Computed values

Within PBEsol, AgGaTe2 (I4/mcm) is found to have a mean atomic volume of 25 Å³ per atom. Measurements on AgGaTe2 (I-42d) find a volume of 29.51 Å³/atom (diffraction). Fe4Ni (I4/mmm) was studied in PBE, where its mean atomic volume equals 12 Å³ per atom. VNbC2 (P4/mmm) was studied in PBEsol, where its mean atomic volume equals 10 Å³ per atom. Within PBEsol, a nanosheet of VNbSe4 (remark: doubtful: it includes the strain energy of another functional's geometry) is found to have an E_form of -0.8 eV atom⁻¹. Within AM05, MgTiO3 (I4/mcm) is found to have a calculated band gap of 2.1 eV. In experiments on MgTiO3 (R-3), the band gap is 3.7 eV (298 K). Within PBE, β-HgS (F-43m) is found to have an E_form of -0.1 eV atom⁻¹. As measured, it has a formation enthalpy of -53.6 kJ/mol (metacinnabar, 298 K). Pt2PdNiSi4 (Pm) was studied in PET-OMat-S (machine-learned potential) (remark: without LO-TO splitting), where its highest optical phonon frequency at Γ equals 412 cm⁻¹. Cd3S2Se (P3m1) was studied in PBEsol, where its calculated density equals 5.128 g/cc, its average nearest-neighbour interatomic distance equals 2.544 Å, its unit cell dimension a equals 4.187 Å, its unit cell dimension c equals 20.49 Å and its average distance from the Cd site to its 4 nearest neighbors equals 2.564 Å. A nanosheet of NbS2 (on the lattice of MoS2) was studied in revPBE, where its calculated band gap equals 0.0 eV. In3P2As (P3m1) was studied in PET-OMat-S (machine-learned potential), where its mean atomic volume equals 27 Å³ per atom. Within PET-MAD-S 1.6 (machine-learned potential), h-ScN (P63/mmc) (-1% uniaxial strain along [0001]) is found to have a total energy per atom referenced to zero strain of 1.470 meV/atom and a longitudinal stress in uniaxial tension (+) or compression (−) of -3.590 GPa. Within MACE-MPA-0 (machine-learned potential), ordered PtSi0.25Ge0.75 (Pm) is found to have a mean atomic volume of 16 Å³ per atom. Pt3Pd (Cmmm) (+1% uniaxial strain along [100], other dimensions held) was studied in PBEsol, where its average nearest-neighbour interatomic distance equals 2.755 Å, its shortest bond length from Pd to its first coordination sphere equals 2.755 Å and its distance from Pd to its farthest first-shell neighbor equals 2.797 Å. Within GFN1-xTB (tight binding), ordered AlP0.25As0.75 (Amm2) is found to have a mean atomic volume of 22 Å³ per atom. Within PBE, ordered Ta0.25Nb0.75P (Cmmm) is found to have an E_form of -0.6 eV atom⁻¹. Ba2RuNbO6 (P4/mmm) (+0.8% biaxial strain in the (110) plane) was studied in PBE, where its mean atomic volume equals 14 Å³ per atom. Within PBE, Ba2TiSnO6 (P4/mmm) (+1.2% uniaxial strain along [001]) is found to have an average transverse strain of -0.302 %. Ta5N6 (P63/mcm) was studied in PBE, where its unit cell dimension a equals 5.218 Å, its unit cell dimension c equals 10.45 Å, its calculated density equals 13.33 g/cc and its average nearest-neighbour interatomic distance equals 2.155 Å. As measured, it has a = 5.16, c = 10.27 Å (hexagonal, X-ray and neutron diffraction). Within PBE+D3(BJ), ZnS (P3m1) is found to have a mean atomic volume of 20 Å³ per atom. When ZnS (10-layer polytype, P63mc) is measured, the volume is 19.76 Å³/atom (diffraction). Within PBE, CuZnO2 (Cm) is found to have an E_form of -0.9 eV atom⁻¹. Within PBE, Cd2ZnSe3 (P3m1) is found to have a bulk modulus K of 48 GPa. Within r2SCAN, GaAl3N4 (Cm) is found to have a CBM effective mass of 0.28 m_e. Within PBE, ordered Sn0.5Ge0.5 (R-3m) is found to have a Fermi-level density of states of 0.176 states/eV per atom. Au (Fm-3m) was studied in revTPSS, where its mean atomic volume equals 17 Å³ per atom. As measured, it has a volume of 16.96 Å³/atom (diffraction). bcc Co was studied in SevenNet-l3i5 (machine-learned potential), where its mean atomic volume equals 11 Å³ per atom. Experiment gives Co (Fm-3m) a volume of 11.17 Å³/atom (diffraction). Ni3Ag3Sn2 (Amm2) (-3% biaxial strain in the (001) plane, other dimensions held) was studied in PBEsol, where its average nearest-neighbour interatomic distance equals 2.621 Å, its shortest bond length from Ni to its first coordination sphere equals 2.572 Å and its distance from Ni to its farthest first-shell neighbor equals 3.043 Å. Within WC, ReMoO5 (Cc) (+2% biaxial strain in the (100) plane, other dimensions held) is found to have a density of states within about 0.4 eV of the Fermi energy of 0.367 states/eV per atom. Within B3LYP, ordered Hf0.5Ti0.5O2 (P-421m) is found to have a calculated minimum direct band gap of 4.198 eV. Within PBE+D3(BJ), BiSbSTe2 (R3m) is found to have an E_form of -0.2 eV atom⁻¹. Ca3GeS (Pnma) was studied in r2SCAN, where its calculated density equals 2.692 g/cc, its average nearest-neighbour interatomic distance equals 2.797 Å, its unit cell dimension a equals 7.672 Å, its b-axis lattice constant equals 10.22 Å, its unit cell dimension c equals 7.077 Å and its shortest interatomic distance involving Ca equals 2.754 Å. S2SiO6 (P21/c) was studied in SevenNet-l3i5 (machine-learned potential), where its VRH shear modulus G equals 31.28 GPa, its Hill Young's modulus EH equals 73.63 GPa, its isotropic Poisson ratio (VRH) equals 0.177, its longitudinal acoustic velocity (polycrystalline average) equals 5.468 km/s, its transverse wave speed cT in a polycrystalline solid equals 3.426 km/s and its θD from the mean sound velocity equals 477.4 K. Within PBE, CdPbS2 (P-4m2) is found to have a lowest zone-center optical phonon frequency (negative if imaginary) of 41.93 cm⁻¹.